Calculated properties

FeSi in P63/mmc (wurtzite input cell) was studied in DFT-PBEsol, where its heat of formation equals 0.22 eV atom⁻¹. As measured, FeSi (P213) has a formation enthalpy of -19.2 kcal/mol, or -0.416 eV/atom (298 K, listed as formation energy). Within MS2, normal spinel Mg2TiO4 is found to have a volume of 10.5 Å³/atom. InAs (uniaxially strained by +2% along [111]) was studied in PET-MAD-S 1.6+D3(BJ) (machine-learned potential) (remark: without LO-TO splitting), where its highest Γ-point phonon frequency equals 209 cm⁻¹. Experimentally, unstrained InAs (F-43m) has a highest zone-centre phonon of 216.3 cm⁻¹ (Raman line scan). CsCl-type HfRu was studied in DFT-PBE, where its volume equals 17.0 Å³/atom. In experiments on it, the volume is 16.77 Å³/atom (diffraction).